{"compound": "triclinic CuWO4", "space_group": "P-1", "method": "r2SCAN", "cell volume per atom [Å^3/atom]": 11.1, "measured": "volume 11.10 Å³/atom (diffraction)"}
{"compound": "Na₄FeO₃", "space_group": "Cmc2₁, no. 36", "method": "r2SCAN", "volumetric mass density [g/cm³]": 2.56, "E_coh [eV/atom]": 3.67, "measured": "Na4FeO3 (Cc): density 2.75 g/cm³ (single crystal)"}
{"compound": "LBO (LiB₃O₅)", "space_group": "Pna2₁, no. 33", "method": "r²SCAN+rVV10", "bulk modulus [GPa]": 91}
{"compound": "K2NiF4-type Ba₂PbO₄", "method": "HSE06", "calculated lowest direct bandgap [eV]": 3.28, "volumetric mass density [g/cm³]": 7.37, "energy above the convex hull of competing phases [meV atom⁻¹]": -29, "measured": "density 7.34 g/cm³ (tetragonal)"}
{"compound": "alpha-ZrNBr", "method": "r²SCAN+rVV10", "cell volume per atom [Å^3/atom]": 21.5, "measured": "volume 21.37 Å³/atom (diffraction)"}
{"compound": "Na₂CuCoF₆", "space_group": "P2₁/c, no. 14", "method": "r2SCAN", "cell volume per atom [Å^3/atom]": 11.5}
{"compound": "CaSn₂Se₃", "space_group": "P3̄m1, no. 164", "method": "r²SCAN+rVV10", "calculated lowest direct bandgap [eV]": 0.47}
{"compound": "BaFeBr₄", "space_group": "P4̄2₁c, no. 114", "method": "r2SCAN", "cell volume per atom [Å^3/atom]": 34.0}